Simulation summary

## HgCd2S2Se (P3m1), (11-20) surface, 8.4 Å film
Stillinger-Weber (force field) results
specific surface energy: 0.8 J/m2

## SiO<sub>2</sub> (silicon dioxide) (Cc), (010)-oriented surface, film thickness 13.1 Å
DFT-PBEsol results
electron affinity: 4.9 eV
experiment: SiO2 (amorphous): electron affinity 0.9 eV (300 K, approximate)

## monoclinic GaInO<sub>3</sub>, Zn on the Ga site, 12.5% Zn-doped
DFT-PBE results
remark: doubtful: a missing or small moment may come from starting with too little spin, or none
theoretical largest spacing between adjacent energy levels near the Fermi level: 1.608 eV
theoretical E<sub>gap</sub> (HOMO-LUMO): 0.000 eV
experiment: undoped GaInO3 (β-Ga2O3 type, C2/m): band gap 3.3 eV (approximate)

## Sn<sub>4</sub>Pt (Ccce), (001)-oriented surface, film thickness 12.8 Å
DFT-PBEsol results
E<sub>vac</sub> − E<sub>F</sub>: 4.3 eV
experiment: Sn4Pt (orthorhombic Sn4Pt, Ccce): work function 4.7 eV (film, (010) face, photoemission secondary electron cut-off)

## IrO<sub>2</sub> (iridium dioxide) (P4<sub>2</sub>/mnm)
DFT-PBEsol results
DOS within ~0.4 eV of E<sub>F</sub>: 0.471 states/eV per atom

## GeBiSbTe4 (R3m)
B3LYP results
remark: doubtful: the step to a band edge, which was taken from another method's bands, may not hold here
theoretical smallest direct gap: 0.624 eV
experiment: GeBiSbTe4 (trigonal, R-3m): band gap 0.2 eV

## wüstite (ferrous oxide)
DFT-PBE results
volume: 10 Å³/atom
experiment: volume 10.12 Å³/atom (298 K, diffraction)

## ordered Ga<sub>0.5</sub>Al<sub>1.5</sub>O<sub>3</sub> (R3)
SevenNet-0 (machine-learned potential) results
volume: 9 Å³/atom

## MoSi2-type Zr<sub>2</sub>Cu, (001)-oriented surface, film thickness 5.5 Å
DFT (LDA) results
DOS within ~0.2 eV of E<sub>F</sub>: 1.965 states/eV per atom

## AlY<sub>3</sub>O<sub>6</sub> (Cm)
PET-OMAD-S (machine-learned potential) results
volume: 14 Å³/atom

## ordered In<sub>0.5</sub>Ga<sub>0.5</sub>N (P-4m2)
DFT-PBEsol results
theoretical energy band gap: 0.3 eV
experiment: In0.5Ga0.5N (alloy, wurtzite, P63mc): band gap 1.75 eV (film, 295 K, optical absorption)

## zircon lutetium orthovanadate, (110)-oriented surface, film thickness 9.9 Å
DFT-PBEsol results
electron affinity: 5.0 eV